{"formula": "Ag2CuAsSe4", "sg": "I-4", "xc": "r²SCAN+rVV10", "formation energy E_f of the most favorable swap defect between two different elements [eV]": 0.11}
{"formula": "YMgHg2 intermetallic", "sg": "Fm-3m, cubic", "xc": "r²SCAN", "mass density [g cm⁻³]": 9.45, "energy above the lowest-energy combination of other phases [meV per atom]": -87, "cohesive energy (E_coh) [eV per atom]": 2.22, "electronic DOS g(EF) [per eV per atom]": 0.29}
{"formula": "zirconium oxide (Zr4O)", "sg": "R-3, rhombohedral", "case": "(10-10) facet", "xc": "r²SCAN+rVV10", "E_surf [J/m^2]": 2.14}
{"formula": "Zn8In8SbP7S8", "sg": "P1, triclinic", "xc": "HSE", "magnetization M [μB/atom]": 0.00}
{"formula": "Ni7CrTa16O48", "sg": "C2/m", "xc": "r²SCAN+U", "compression modulus [GPa]": 204}
{"formula": "Pr4C2Br5", "sg": "C2/m, monoclinic", "xc": "r²SCAN+rVV10", "formation enthalpy [eV per atom]": -1.60}
{"formula": "LaSi2P6", "sg": "Cmc21", "xc": "r²SCAN+rVV10", "modulus of rigidity (G) [GPa]": 42, "Young's modulus (Y) [GPa]": 104}
{"formula": "Ag3SbO4", "sg": "P4122, tetragonal", "xc": "r²SCAN", "computed Eg^dir [eV]": 0.61}
{"formula": "Na5P3O10", "sg": "C2/c", "xc": "r²SCAN+rVV10", "cell volume per atom [Å³ per atom]": 12.6, "experiment": "volume = 13.08 Å³/atom (diffraction)"}
{"formula": "zirconium molybdenum silicide (Zr2MoSi2)", "sg": "P4/mbm, tetragonal", "xc": "r²SCAN", "mass density [g cm⁻³]": 6.49, "energy above the lowest-energy combination of other phases [meV per atom]": 7, "cohesive energy (E_coh) [eV per atom]": 6.10, "electronic DOS g(EF) [per eV per atom]": 0.31}
{"formula": "KLuW2O8", "sg": "C2/c", "xc": "DD-r²SCANH with spin-orbit coupling", "computed VBM–CBM gap [eV]": 5.96}
{"formula": "Fe2CuGe2", "sg": "Pmma", "case": "(010) surface", "xc": "r²SCAN", "E_surf [J/m^2]": 1.45}
{"formula": "vanadium cobalt boride (V3Co20B6)", "sg": "Fm-3m, cubic", "xc": "r²SCAN", "cell volume per atom [Å³ per atom]": 9.6}
{"formula": "HfZrIr", "sg": "Pnma", "case": "(210) surface", "xc": "r²SCAN", "work function Φ [eV]": 4.03}
{"formula": "AgHg2BS4", "sg": "Pmn21, orthorhombic", "xc": "an optimally tuned hybrid (PBE-based, with a spin-orbit correction)", "computed Eg,dir − Eg,fund (OT hybrid functional) [eV]": 0.00}
{"formula": "cobalt gallium germanide (Co4GaGe3)", "sg": "R3, rhombohedral", "xc": "OFR2", "mass density [g cm⁻³]": 9.09, "electronic DOS g(EF) [per eV per atom]": 0.69}
{"formula": "CoSbS (cobalt antimony sulfide)", "sg": "P213, cubic", "case": "interstitial zinc (Zn_i)", "xc": "the study of a defect (r²SCAN, against HSE06's band edges)", "defect formation energy for a midgap Fermi level, minimized over the allowed atomic chemical potentials [eV]": 4.43, "ΔEf of the interstitial (EF at mid-gap, μ of the pure element) [eV]": 2.99}
{"formula": "Heusler LiAg2Sn(111) surface", "xc": "r²SCAN", "E_surf [J/m^2]": 0.72}
{"formula": "Ba16FeSc7Mo8O48", "sg": "Fmmm, orthorhombic", "xc": "r²SCAN+U", "mass density [g cm⁻³]": 6.20, "energy above the lowest-energy combination of other phases [meV per atom]": -2}
{"formula": "Hf2CuAl3", "sg": "R-3m", "xc": "r²SCAN", "Fermi velocity (RMS average) [10⁵ m/s]": 4.01, "plasma frequency along the a axis [eV]": 3.70, "ħω_p,b [eV]": 3.70, "plasma energy along the c direction [eV]": 3.85}
{"formula": "4H-SiC", "sg": "P63mc", "xc": "an optimally tuned hybrid", "computed VBM–CBM gap [eV]": 3.44, "experiment": "band gap = 3.23 eV (4H, indirect)"}
{"formula": "Ho4GeSi3", "sg": "Pmm2", "case": "neutral Si vacancy, Si-rich", "xc": "r²SCAN", "ΔEf [eV]": 2.44}
{"formula": "thallium scandium nitride (TlSc3N2)", "sg": "P63/mmc, hexagonal", "case": "(0001) facet", "xc": "r²SCAN+rVV10", "E_surf [J/m^2]": 1.88}
{"formula": "HoFeO3 (holmium orthoferrite)", "sg": "Pnma, orthorhombic", "xc": "r²SCAN+U", "compression modulus [GPa]": 199}